Computed values

With PBE+D3(BJ), we obtain for ordered InSe<sub>0.75</sub>S<sub>0.25</sub> (P3m1, No. 156) a reciprocal of the direction-averaged inverse hole effective mass of 0.146 m_e, a modulus of rigidity (Hill average) of 16.06 GPa, a Young's modulus (Voigt–Reuss–Hill average) of 40.65 GPa, a second-order elastic constant C<sub>11</sub> of 67.37 GPa and a second-order elastic constant C<sub>12</sub> of 23.47 GPa.

With PBEsol, we obtain for ordered PbZr<sub>0.5</sub>Ti<sub>0.5</sub>O<sub>3</sub> (Amm2, No. 38) (+1% axial strain in the [100] direction) a reciprocal of the direction-averaged inverse hole effective mass of 0.547 m_e, an energy relative to the unstrained structure of 0.648 meV atom⁻¹ and a uniaxial stress (tension positive) of 1.591 GPa.

With PBEsol, we obtain for AuSbSSe (R3m, No. 160) (P = 3 GPa) (remark: doubtful) a reciprocal of the direction-averaged inverse hole effective mass of 0.543 m_e.

Calculations on Ga2Al2SnO8 (C2/m) (+2% biaxial strain in the (001) plane) with vdW-DF2 (remark: doubtful) yield a reciprocal of the direction-averaged inverse hole effective mass of 3.140 m_e.

With PBEsol, we obtain for SnSi<sub>5</sub>C<sub>6</sub> (Cm, No. 8) a reciprocal of the direction-averaged inverse hole effective mass of 0.517 m_e.

Calculations on CsInO<sub>2</sub> (P6<sub>3</sub>/mmc, No. 194) with PBE yield a reciprocal of the direction-averaged inverse hole effective mass of 0.857 m_e.

Calculations on Bi<sub>4</sub>Ti<sub>3</sub>O<sub>12</sub> (C2/m, No. 12) (P = 8 GPa) with PBE yield a reciprocal of the direction-averaged inverse hole effective mass of 1.605 m_e.

With PBE, we obtain for BaTaSbO6 (F-43m) (on the lattice of SrTaSbO6) (remark: doubtful) a reciprocal of the direction-averaged inverse hole effective mass of 1.443 m_e.

With PBEsol, we obtain for CsKNiF<sub>6</sub> (F-43m, No. 216) a reciprocal of the direction-averaged inverse hole effective mass of 4.667 m_e.

With PBE, we obtain for LaYBr<sub>3</sub>Cl<sub>3</sub> (P-6, No. 174) (+2.25% equibiaxial strain in (0001)) (remark: doubtful) a reciprocal of the direction-averaged inverse hole effective mass of 1.065 m_e.

Calculations on ordered MoS<sub>1.5</sub>Se<sub>0.5</sub> (Pmm2, No. 25) with PBE+D3(BJ) yield a reciprocal of the direction-averaged inverse hole effective mass of 0.769 m_e.

Calculations on CsCl-type CsI (Pm-3m, No. 221) (P = 4 GPa) with PBEsol+D3(BJ) (remark: doubtful) yield a reciprocal of the direction-averaged inverse hole effective mass of 0.567 m_e.

Calculations on Ge2HfZrO6 (P4/mmm) with LAK (remark: doubtful) yield a reciprocal of the direction-averaged inverse hole effective mass of 1.641 m_e.

Calculations on cubic BaTiO<sub>3</sub> (Pm-3m, No. 221) (+2% axial strain in the [001] direction) with PBEsol+U (remark: doubtful) yield a reciprocal of the direction-averaged inverse hole effective mass of 1.074 m_e.

Calculations on Sc<sub>2</sub>Ti<sub>2</sub>O<sub>7</sub> (C2/m, No. 12) ((010) plane strained biaxially by +1.5%, remaining dimensions unchanged) with PBE (remark: doubtful) yield a reciprocal of the direction-averaged inverse hole effective mass of 1.602 m_e.

With r2SCAN, we obtain for In2GaAlO6 (R3) (at 8 GPa) a reciprocal of the direction-averaged inverse hole effective mass of 1.980 m_e.

With PBE+D3(BJ), we obtain for antifluorite Li<sub>2</sub>O a reciprocal of the direction-averaged inverse hole effective mass of 1.357 m_e, a modulus of rigidity (Hill average) of 78.71 GPa, a Young's modulus (Voigt–Reuss–Hill average) of 183.6 GPa, a second-order elastic constant C<sub>11</sub> of 221.0 GPa and a second-order elastic constant C<sub>12</sub> of 26.87 GPa. Measurements on it find a Young's modulus of 140 GPa (ceramic), a C11 of 202 GPa (300 K, inelastic neutron scattering) and a C12 of 21.5 GPa (300 K, inelastic neutron scattering).

Calculations on LuYIn2O6 (P3m1) (at 9 GPa) with rSCAN (remark: doubtful) yield a reciprocal of the direction-averaged inverse hole effective mass of 0.996 m_e.

Calculations on ordered Y<sub>3</sub>Sc<sub>0.5</sub>In<sub>0.5</sub>N<sub>4</sub> (C2/m, No. 12) (+4.5% axial strain in the [100] direction) with r2SCAN yield a reciprocal of the direction-averaged inverse hole effective mass of 0.538 m_e, an energy relative to the unstrained structure of 26.91 meV atom⁻¹ and a uniaxial stress (tension positive) of 13.95 GPa.

Calculations on MoSSe (Cm) (+1% biaxial strain in the (100) plane) with vdW-DF2 yield a reciprocal of the direction-averaged inverse hole effective mass of 0.795 m_e.

With r2SCAN, we obtain for TlO4I (F-43m) (remark: doubtful) a reciprocal of the direction-averaged inverse hole effective mass of 2.435 m_e.

With PBEsol+D3(BJ), we obtain for Ga<sub>2</sub>AlAs<sub>3</sub> (P3m1, No. 156) (-1.2% equibiaxial strain in (0001)) a reciprocal of the direction-averaged inverse hole effective mass of 0.149 m_e.

Calculations on ordered Sr<sub>0.5</sub>Ca<sub>0.5</sub>HfO<sub>3</sub> (Amm2, No. 38) with PBE yield a reciprocal of the direction-averaged inverse hole effective mass of 0.952 m_e.

With PBE, we obtain for Ba<sub>3</sub>HfZr<sub>2</sub>O<sub>9</sub> (Pmm2, No. 25) (with the lattice vectors of Ba<sub>3</sub>HfTi<sub>2</sub>O<sub>9</sub>) (remark: doubtful) a reciprocal of the direction-averaged inverse hole effective mass of 1.220 m_e.